With HSE06@PBE, we obtain for the (010) surface of Al2GaP2As [Imm2] (17.6 Å film) a computed band gap of 1.61 eV.
With DFT (PBEsol), we obtain for a 2D form of TaSn₂S₅Te a computed band gap of 0.00 eV.
Experimentally, bulk SiO2 (hexagonal, P3121) has a band gap of 8.9 eV (direct). Calculations on the (001) surface of alpha-cristobalite SiO2 [P41212] (5.2 Å film) with DFT (PBE) yield a computed band gap of 3.53 eV.
With DFT (PBEsol), we obtain for the (1 1 0) surface of CsRbPtCl₆ [F4̄3m, #216] (14.7 Å thin film) a computed band gap of 1.80 eV.
In experiments on bulk HfO2 (monoclinic, P21/c), the band gap is 5.7 eV. With HSE03, we obtain for the (001) surface of rutile HfO2 [P42/mnm] (6.4 Å film) a computed band gap of 5.39 eV.
With HSE06@PBE, we obtain for a sheet of Mo3S4Se2 [Cm] (1 layer) a computed band gap of 2.26 eV.
Calculations on the (0 1 0) surface of In₅P₂AsSb₂ [Cm, #8] (4.4 Å thin film) with DFT (PBEsol) yield a computed band gap of 1.44 eV.
When bulk MgSiO3 (enstatite, Pbca) is measured, the band gap is 8.8 eV (300 K, normal-incidence specular reflectance). With HSEsol, we obtain for the (11-20) surface of akimotoite (MgSiO3) [R-3] (7.1 Å film) a computed band gap of 5.32 eV.
With PBE+D3, we obtain for a (001) slab of RbF (thickness: approx. 11 Å) a computed band gap of 4.78 eV.
With DFT (PBEsol), we obtain for the (1 1 1) surface of VZn₃ [Pm3̄m, #221] (8.7 Å thin film) a computed band gap of 0.00 eV.
Calculations on the (112̄0) surface of ordered ZnSe₀.₅S₀.₅ [P3m1, #156] (5.8 Å thin film) with PBE0+D3(BJ)-ATM yield a computed band gap of 4.26 eV.
Calculations on Cd₂HgSeTe₂ [Imm2, #44] with DFT (PBEsol) yield a computed band gap of 0.00 eV.
When GaAl3O6 (alloy, R-3c) is measured, the band gap is 7.88 eV (film, XPS energy-loss onset). With HSE06 hybrid DFT, we obtain for the (11-20) surface of GaAl3O6 [R-3] (7.3 Å film) a computed band gap of 4.95 eV.
Calculations on SrHfCO [R3m, #160] with DFT (PBE) yield a computed band gap of 0.99 eV.
Calculations on ThRh₂ [P6₃/mmc, #194] with DFT (PBEsol) yield a computed band gap of 0.00 eV.
In the lab, bulk GaP (zinc blende, F-43m) shows a band gap of 2.26 eV (indirect). Calculations on the (110) surface of zinc-blende GaP [F-43m] (11.6 Å film) with HSE06@PBE yield a computed band gap of 1.75 eV.